First-principles data

With DFT-PBE, we obtain for Nb2ScKO6 [P4/mmm, #123] a volume per atom of 12.8 Å3/atom.

With DFT-PBEsol, we obtain for BiHfSrKO6 [F-43m, #216] ((001) plane strained biaxially by +1.5%) (remark: doubtful) a calculated smallest direct gap of 1.475 eV.

Calculations on thortveitite-type Y2Si2O7 (+1% uniaxial deformation along [010]) with DFT-PBEsol yield a volume per atom of 13.0 Å3/atom. Experiment gives unstrained Y2Si2O7 (C2/m) a volume of 12.92 Å³/atom (280 K, diffraction).

Calculations on YZn3 [Fm-3m] (at 3 GPa) with optB88-vdW yield a calculated band gap of 0.00 eV.